First-principles data

Rh2Ge3 in P63/mmc, hexagonal was studied in r²SCAN, where its density ρ equals 8.55 g/cm3, its decomposition energy ΔE_d (compound minus competing phases) equals 97 meV per atom, its cohesive energy (E_coh) equals 4.85 eV/atom and its D(E_F) equals 0.30 per eV per atom.
Within r²SCAN+rVV10, Ra5Nb4O15 in P-3m1 is found to have a calculated E_g of 3.19 eV.
The (010) face of Ti4N in Cmmm, orthorhombic was studied in r²SCAN+rVV10, where its γ_surf equals 2.44 J m-2.
Within the study of doping limits (r²SCAN, against HSE06's band edges), zinc-blende GaP in F-43m is found to have a VBM-referenced Fermi energy at the hole-doping limit of -0.82 eV and an n-type doping limit below the conduction band minimum of -0.144 eV.
Within HSE06, as a correction to r²SCAN+rVV10, the (132) face of Cd4BeTe5 in I-4, tetragonal is found to have an IP (HSE06) of 5.73 eV and a hybrid-functional (HSE06) electron affinity at the most stable facet of 3.75 eV.
Within G0W0 with the Bethe-Salpeter equation (from r²SCAN), Mg3ZnO4 in Cm, monoclinic is found to have a calculated optical gap E_opt from G_0W_0 plus the Bethe-Salpeter equation of 4.91 eV, a G0W0-BSE energy of the first direct exciton of 4.91 eV and a calculated electron–hole binding energy counted in the optical gap E_opt of 0.47 eV.
Within r²SCAN, Y6Te5Se in C2/m, monoclinic is found to have a heat of formation of -1.61 eV/atom.
CoAl4 in Imma, orthorhombic was studied in r²SCAN, from the Fermi surface, where its mean plasma frequency equals 4.31 eV.
beta-LiAsSe2 was studied in HSE, where its calculated E_g equals 1.13 eV. In the lab, it shows a band gap of 1.11 eV (powder).
Within r²SCAN, the (010) face of HfZr7 in Immm, orthorhombic (remark: on the Zr side of (010), nearest to Zr) is found to have a dissociation barrier of adsorbed H2O (r2SCAN) of 0.08 eV.
Within DD-r²SCANH with spin-orbit coupling, Li3TlNb8O22 in P1, triclinic is found to have a calculated E_g of 3.71 eV.
Within r²SCAN+rVV10, for its lowest face, Sr3Bi2O in Cmcm, orthorhombic is found to have a γ_s of 0.60 J m-2 and a work function of 3.80 eV.